First-principles data

r²SCAN+rVV10 run on CsTlGeS3 in P-1 finished: average volume per atom = 30.1 Å3/atom
r2SCAN run on LiBeH₃ in P-1 finished: average volume per atom = 8.1 Å3/atom; vs observed: LiBeH3 (Pnma): volume 6.30 Å³/atom (diffraction)
r2SCAN run on MoFe₄Ir in F-43m finished: density of states at the Fermi level with spin-orbit coupling = 0.76 per eV per atom
r2SCAN run on TlTaV₂O₈ in Pnma finished: Tl-site Vzz = -5.73 ×10²¹ V/m², Tl-site field-gradient asymmetry parameter = 0.94, Ta-site Vzz = -4.85 ×10²¹ V/m², Ta-site field-gradient asymmetry parameter = 0.45, Ta NQCC (absolute value) = 372 MHz, frequency of the uppermost Ta NQR line = 78.0 MHz
r2SCAN run on La₂Pd₃Al₄Si in P-4m2 finished: optical absorption per unit volume of a small spherical particle in water between 400 and 700 nm = 21 μm²/μm³, optical absorption per unit volume of a small spherical particle in water between 700 and 1350 nm = 6.1 μm²/μm³
r2SCAN run on Ca2Au3ZnAl4 in P-4m2 finished: real dielectric function ε1(633 nm) = -12, optical dielectric constant (imaginary part, 633 nm) = 14
r²SCAN+rVV10 run on La₆AsS₅ in C2/m finished: T_vis of a 10 nm film = 80 %, hyperbolic window width = 0.00 eV, interband ε2 averaged over 800–2500 nm = 2.3
r²SCAN+rVV10 run on ZnIn₂TeS₃ in P1 finished: Zn-site Vzz = 1.23 ×10²¹ V/m², Zn-site field-gradient asymmetry parameter = 0.17, Zn NQCC (absolute value) = 3.63 MHz, frequency of the uppermost Zn NQR line = 1.08 MHz, Te-site Vzz = -27.5 ×10²¹ V/m², Te-site field-gradient asymmetry parameter = 0.40
r²SCAN shifted to the HSE06 gap run on Na₂LuMoO₄(PO₄) in Ibca finished: long-wavelength index of refraction = 1.75, ion-clamped dielectric constant = 3.06, refractive index n (λ = 589 nm) = 1.78, zero-frequency electronic birefringence Δn(0) = 0.043, birefringence at 589 nm = 0.044, reciprocal dispersive power = 40
r²SCAN shifted to the HSE06 gap run on Ce₆ZnSi₂S₁₄ in P3 finished: long-wavelength index of refraction = 2.35, ion-clamped dielectric constant = 5.51, refractive index n (λ = 589 nm) = 2.44, zero-frequency electronic birefringence Δn(0) = 0.003, birefringence at 589 nm = 0.004, reciprocal dispersive power = 19
r2SCAN run on SrSi6 in Cmcm finished: Sr-site Vzz = 2.77 ×10²¹ V/m², Sr-site field-gradient asymmetry parameter = 0.39, Sr NQCC (absolute value) = 20.4 MHz, frequency of the uppermost Sr NQR line = 3.36 MHz
r2SCAN run on Li3Tl3PdO8 in R-3m finished: average volume per atom = 12.2 Å3/atom
r2SCAN run on Ba₂LuO₃Br in P4/nmm finished: average volume per atom = 20.7 Å3/atom
r²SCAN+rVV10 run on AgCdCl₃ in C2/m finished: electron effective mass at 16° from [101] = 0.31 m0, me* along b = 0.32 m0, electron effective mass at 25° from [10−1] = 0.42 m0
r2SCAN run on ZrPtAl in P-62m finished: Zr-site Vzz = 5.98 ×10²¹ V/m², Zr-site field-gradient asymmetry parameter = 0.65, Zr NQCC (absolute value) = 25.4 MHz, frequency of the uppermost Zr NQR line = 7.13 MHz, Al-site Vzz = 0.59 ×10²¹ V/m², Al-site field-gradient asymmetry parameter = 0.70
r²SCAN+rVV10 run on rock-salt RbCl in Fm-3m finished: electron density-of-states effective mass = 0.43 m0, CB effective density of states at room temperature = 7e+18 cm^-3, CB1–CB2 separation = 2.81 eV, hole effective mass = 3.5 m0, valence-band density-of-states effective mass = 9.7 m0, Nv at room temperature = 7.5e+20 cm^-3
r²SCAN+rVV10 run on Ca₃TeSe₂ in P-3m1 finished: ∂Eg/∂p = -58.9 meV/GPa, computed bandgap volume deformation potential αV = 2.90 eV, computed volume deformation potential of the minimum direct band gap = 1.67 eV, hydrostatic bulk modulus = 49.2 GPa
r²SCAN+rVV10 run on RbPbBr₂Cl in I4/mcm finished: nearest-neighbour bond length d(Pb–Cl) = 2.84 Å, nearest-neighbour bond length d(Pb–Br) = 2.98 Å, nearest-neighbour bond length d(Rb–Br) = 3.48 Å
r2SCAN run on WMnRhIr in Pmmm finished: absolute value of the spin moment μS at the W site (SOC included) = 0.60 Bohr magnetons, absolute value of the spin moment μS at the Mn site (SOC included) = 2.99 Bohr magnetons, net spin moment with SOC = 2.05 μB per formula unit
r²SCAN+rVV10 run on HfSbTe in Immm finished: optical absorption per unit volume of a small spherical particle in water between 400 and 700 nm = 11 μm²/μm³, optical absorption per unit volume of a small spherical particle in water between 700 and 1350 nm = 4.8 μm²/μm³
r2SCAN run on Y₂RhGe₂ in P4/mbm finished: unscreened free-electron (Drude) plasma energy = 3.10 eV, energy of the lowest plasmon mode = 15.95 eV, solar energy absorption of an opaque layer = 53 %, T_vis of a 10 nm film = 25 %, hyperbolic window width = 0.00 eV, interband ε2 averaged over 800–2500 nm = 18
r2SCAN run on Y₄InAlO in Cmcm finished: PDOS(EF) of yttrium 4d orbitals per eV per atom of Y = 0.29, PDOS(EF) of indium 5s orbitals per eV per atom of In = 0.011, PDOS(EF) of indium 5p orbitals per eV per atom of In = 0.17, PDOS(EF) of aluminum 3p orbitals per eV per atom of Al = 0.18, PDOS(EF) of oxygen 2p orbitals per eV per atom of O = 0.015
HSE06 run on Na₂CeTiS₄ in P2/m finished: computed minimum direct band gap = 2.01 eV
r2SCAN run on Zr3NiSi3 in C2/m finished: heat of formation = -0.97 eV per atom
r²SCAN+U run on Mg₂CrWO₆ in P2₁/c finished: chromium site moment = 2.48 Bohr magnetons, tungsten site moment = 0.46 Bohr magnetons
r²SCAN + spin-orbit coupling run on Na₃HO in P2₁/m finished: spin splitting ΔEVB = 0.00 meV, valence-band spin-splitting constant = 0.00 eV Å, spin splitting ΔCB = 0.00 meV, SOC-induced spin-splitting parameter α (conduction band) = 0.00 eV Å
r2SCAN run on Ti₂Rh₅As in Pbam finished: ρλ along the worst axis = 205 ×10⁻¹⁶ Ω m²
r²SCAN+rVV10 run on NaSrBiCl₆ in P-31c finished: computed direct band gap with SOC = 3.46 eV
r2SCAN run on HfZr₂Au in P4/mmm finished: hyperbolic window width = 0.00 eV, interband ε2 averaged over 800–2500 nm = 44
r2SCAN run on CoAu₃Al₆ in P3m1 finished: ρλ along the worst axis = 55.1 ×10⁻¹⁶ Ω m²
r²SCAN+rVV10 run on CsCeScS₅ in Cmcm finished: electron band mass = 21.00 m0
r²SCAN+rVV10 run on PbSCl in C2/m finished: VB1–VB2 splitting = 0.56 eV